r2SCAN meta-GGA gives hexagonal InBi (indium bismuthide) (P63/mmc, hexagonal) a volume per atom of 31.0 Å³/atom. Measurements on InBi (P4/nmm) find a volume of 29.88 Å³/atom (diffraction).
r2SCAN meta-GGA gives trigonal FePbTeO6 (P312, trigonal) a volume per atom of 13.4 Å³/atom.